{"formula": "CoK2CsF6", "sg": "P-1", "xc": "r2SCAN+U", "theoretical bandgap [eV]": 2.5}
{"formula": "rock-salt BaS", "sg": "Fm-3m", "experimental value": "band gap = 3.81 eV (an indirect gap, at an unstated temperature)", "xc": "HSEsol", "theoretical bandgap [eV]": 3.0}
{"formula": "Pd2MgCa2", "sg": "Immm", "xc": "r²SCAN", "theoretical bandgap [eV]": 0.0}
{"formula": "Ba4Fe2S4I5", "sg": "I4/m", "xc": "GGA-PBE", "theoretical bandgap [eV]": 0.1}
{"formula": "FeMn2Sb2", "sg": "Ibam", "xc": "r²SCAN", "theoretical bandgap [eV]": 0.0}
{"formula": "WHg2O4", "sg": "P2/c", "xc": "HSE", "theoretical bandgap [eV]": 2.8}
{"formula": "Ag2KI3", "sg": "P2_1/m", "xc": "HSEsol", "theoretical bandgap [eV]": 3.2}
{"formula": "Fe2PbBaO5", "sg": "Imma", "xc": "r²SCAN", "theoretical bandgap [eV]": 1.5}
{"formula": "NpMn2Si2", "sg": "I4/mmm", "xc": "r²SCAN", "theoretical bandgap [eV]": 0.0}
{"formula": "Li3Fe2PdF12", "sg": "Cmm2", "xc": "r2SCAN+U", "theoretical bandgap [eV]": 1.4}
{"formula": "Ba3Ge4C2", "sg": "Ibam", "xc": "r2SCAN+rVV10", "theoretical bandgap [eV]": 0.5}
{"formula": "BaCaSn", "sg": "P63/mmc", "xc": "HSE", "theoretical bandgap [eV]": 0.0}
{"formula": "Hg3Te2I2", "sg": "R32", "experimental value": "Hg3Te2I2 (C2/c): band gap = 1.93 eV", "xc": "an optimally tuned hybrid with spin-orbit coupling", "theoretical bandgap [eV]": 2.6}
{"formula": "FeMnRe6", "sg": "Cmcm", "xc": "GGA-PBEsol", "theoretical bandgap [eV]": 0.0}
{"formula": "BeSiP2", "sg": "P-4m2", "xc": "GGA-PBE", "theoretical bandgap [eV]": 0.9}
{"formula": "NbTl3Te4", "sg": "I-43m", "xc": "HSE06 with spin-orbit coupling", "theoretical bandgap [eV]": 1.5}
{"formula": "NaH2BS3O12", "sg": "C2", "xc": "DD-r2SCANH", "theoretical bandgap [eV]": 11.7}
{"formula": "BeF2", "sg": "C2/c", "xc": "r²SCAN", "theoretical bandgap [eV]": 9.5}
{"formula": "AcLiSiS4", "sg": "Ama2", "xc": "HSEsol", "theoretical bandgap [eV]": 3.7}
{"formula": "RhBiS", "sg": "P2_13", "xc": "HSE", "theoretical bandgap [eV]": 0.9}
{"formula": "LaAgOSe", "sg": "P4/nmm", "xc": "HSE", "theoretical bandgap [eV]": 2.2}
{"formula": "Cu2PbO4", "sg": "I4_1/a", "xc": "r2SCANh", "theoretical bandgap [eV]": 0.5}
{"formula": "rock-salt ZnO", "experimental value": "ZnO (P63mc): band gap = 3.37 eV (300 K)", "xc": "r2SCANh", "theoretical bandgap [eV]": 2.5}
{"formula": "NbBaKO4", "sg": "P-1", "xc": "HSE", "theoretical bandgap [eV]": 5.9}
{"formula": "AlFeTi", "sg": "Cmcm", "xc": "GGA-PBE", "theoretical bandgap [eV]": 0.0}
{"formula": "NaAlS2", "sg": "Pna21", "xc": "HSE", "theoretical bandgap [eV]": 4.9}
{"formula": "Mn5Pb2Sr3O15", "sg": "R-3m", "xc": "r2SCAN+U", "theoretical bandgap [eV]": 1.8}
{"formula": "Na2S", "sg": "P6_3/mmc", "xc": "HSE", "theoretical bandgap [eV]": 2.7}
{"formula": "SnCaO3", "sg": "I4/mcm", "experimental value": "SnCaO3 (perovskite, Pnma): optical gap = 4.44 eV", "xc": "HSE", "theoretical bandgap [eV]": 4.1}
{"formula": "Ag3RbTe2", "sg": "C2/m", "xc": "HSE", "theoretical bandgap [eV]": 1.0}
{"formula": "anatase-type TaON", "experimental value": "TaON (P21/c): band gap = 2.5 eV (approximate value)", "xc": "r²SCAN", "theoretical bandgap [eV]": 1.9}
{"formula": "vacancy-ordered double perovskite SnRb2Br6", "xc": "HSE", "theoretical bandgap [eV]": 2.2}